Calculated properties

- intermetallic TaAl (P4/mmm): GGA-PBEsol mean density of states in a window of roughly ±0.2 eV centred on E_F 0.368 states/eV per atom, Fermi-surface average of v_F 5.708 10⁵ m/s
- PbSi2 (P3m1): PW91 mean density of states in a window of roughly ±0.2 eV centred on E_F 0.102 states/eV per atom
- calcite-type FeBO3 (R-3c): GGA-PBEsol (remark: not the ground state) mean density of states in a window of roughly ±0.2 eV centred on E_F 0.750 states/eV per atom, spin polarization near the Fermi level -40.83 %, maximum site-projected spin moment 3.855 μ_B [measured: ordered moment 4.7 μB (for Fe, at 77 K)]
- chromium molybdenum boride CrMoB8 (C2/m): GGA-PBEsol mean density of states in a window of roughly ±0.2 eV centred on E_F 0.105 states/eV per atom
- GaAlAs2 (P-3m1): PBEsol+D3(BJ) mean density of states in a window of roughly ±0.2 eV centred on E_F 0.373 states/eV per atom, Fermi-surface average of v_F 7.136 10⁵ m/s
- hexagonal NiSe (P63/mmc), +1% biaxial strain in the (11-20) plane: GGA-PBE mean density of states in a window of roughly ±0.2 eV centred on E_F 0.598 states/eV per atom
- intermetallic LiAg2Ga (Fm-3m): r²SCAN+D3(BJ) mean density of states in a window of roughly ±0.2 eV centred on E_F 0.254 states/eV per atom, Fermi-surface average of v_F 12.92 10⁵ m/s
- fcc molybdenum: r²SCAN mean density of states in a window of roughly ±0.2 eV centred on E_F 1.190 states/eV per atom, Fermi-surface average of v_F 5.649 10⁵ m/s
- AgPd2AuGe2 (P3m1), on the lattice of AgPd2AuSn2: LDA mean density of states in a window of roughly ±0.2 eV centred on E_F 0.470 states/eV per atom
- zirconium chromium nitride ZrCrN2 (P4/mmm), lattice fixed to that of ZrTiN2: GGA-PBE mean density of states in a window of roughly ±0.2 eV centred on E_F 0.354 states/eV per atom, Fermi-surface average of v_F 5.763 10⁵ m/s, spin polarization near the Fermi level 19.42 %, maximum site-projected spin moment 2.648 μ_B
- tin cadmium sulfide SnCdS2 (P4/mmm), lattice fixed to that of SnGeS2: vdW-DF-C09 mean density of states in a window of roughly ±0.2 eV centred on E_F 0.176 states/eV per atom
- L10 MnGa (P4/mmm): PW91 mean density of states in a window of roughly ±0.2 eV centred on E_F 0.472 states/eV per atom, Fermi-surface average of v_F 5.228 10⁵ m/s, spin polarization near the Fermi level -27.61 %, maximum site-projected spin moment 2.465 μ_B
- Ru4GeSi (P-6m2): GGA-PBE mean density of states in a window of roughly ±0.2 eV centred on E_F 1.292 states/eV per atom, spin polarization near the Fermi level -34.31 %, maximum site-projected spin moment 0.603 μ_B
- strontium indium vanadium oxide SrInVO4 (I4mm), pressure: 7.5 GPa: WC (remark: doubtful: the cells may be in different spin or electronic states, so their differences needn't come from the stated change) mean density of states in a window of roughly ±0.2 eV centred on E_F 0.372 states/eV per atom
- elemental mercury (P6/mmm): r²SCAN (remark: doubtful) mean density of states in a window of roughly ±0.2 eV centred on E_F 0.150 states/eV per atom
- LuTiSeO6 (P312), at 8 GPa: GGA-PBEsol (remark: doubtful: the average over energy may be far from the value at the Fermi level itself, and can even change the other way) mean density of states in a window of roughly ±0.2 eV centred on E_F 0.462 states/eV per atom
- TaSbCl (P3m1): PBE+D3(BJ) (remark: doubtful) mean density of states in a window of roughly ±0.2 eV centred on E_F 0.414 states/eV per atom
- bismuth ruthenium iron oxide BiRuFe2O6 (R3): GGA-PBE mean density of states in a window of roughly ±0.2 eV centred on E_F 0.521 states/eV per atom, spin polarization near the Fermi level -52.98 %, maximum site-projected spin moment 3.385 μ_B
- gray antimony (Sb), +3.6% (0001) biaxial strain, out-of-plane dimension fixed: GGA-PBE (remark: doubtful) mean density of states in a window of roughly ±0.2 eV centred on E_F 0.060 states/eV per atom
- BiSbO2Te2 (Cmmm): r²SCAN mean density of states in a window of roughly ±0.2 eV centred on E_F 0.342 states/eV per atom
- Ru2MoCN2 (P3m1): LAK mean density of states in a window of roughly ±0.2 eV centred on E_F 0.284 states/eV per atom
- niobium disilicide (Cmcm): GGA-PBEsol mean density of states in a window of roughly ±0.2 eV centred on E_F 0.424 states/eV per atom
- NiCu3 (Pmm2): rSCAN mean density of states in a window of roughly ±0.2 eV centred on E_F 0.506 states/eV per atom
- Ge2SbGaTe5 (P3m1), biaxial ε_∥ = +1.5%, (0001) plane: LDA (remark: doubtful) mean density of states in a window of roughly ±0.2 eV centred on E_F 0.267 states/eV per atom
- cobalt monoaluminide (R-3m): GGA-PBEsol mean density of states in a window of roughly ±0.2 eV centred on E_F 0.899 states/eV per atom, Fermi-surface average of v_F 3.480 10⁵ m/s, spin polarization near the Fermi level -24.64 %, maximum site-projected spin moment 0.619 μ_B
- intermetallic PtPd2 (I4/mmm), +2% strain along [100], no Poisson relaxation: GGA-PBE mean density of states in a window of roughly ±0.2 eV centred on E_F 2.129 states/eV per atom, strain energy per atom 5.128 meV/atom, uniaxial stress σ (positive in tension) 5.014 GPa
- intermetallic Ag3Cu3In2 (Pmm2): PBE+SOC mean density of states in a window of roughly ±0.2 eV centred on E_F 0.310 states/eV per atom
- copper tin oxide CuSn3O4 (P4mm), biaxial ε_∥ = +1.6%, (001) plane: PBE+D3(BJ) mean density of states in a window of roughly ±0.2 eV centred on E_F 0.231 states/eV per atom, strain energy per atom 4.731 meV/atom, ⟨σ_∥⟩ (tension positive) 2.906 GPa
- iridium germanide IrGe (Pnma), biaxial ε_∥ = -1%, (001) plane: optB88-vdW mean density of states in a window of roughly ±0.2 eV centred on E_F 0.570 states/eV per atom, strain energy per atom 2.922 meV/atom, ⟨σ_∥⟩ (tension positive) -2.573 GPa
- NbWS3Te (P3m1), biaxial ε_∥ = -3%, (0001) plane: TPSS mean density of states in a window of roughly ±0.2 eV centred on E_F 0.314 states/eV per atom
- AuAlPCl (R3m): r²SCAN+D3(BJ) mean density of states in a window of roughly ±0.2 eV centred on E_F 0.218 states/eV per atom, Fermi-surface average of v_F 4.539 10⁵ m/s
- strontium iron phosphide SrFe2P2 (I4/mmm), lattice fixed to that of SrFe2As2: GGA-PBE mean density of states in a window of roughly ±0.2 eV centred on E_F 0.467 states/eV per atom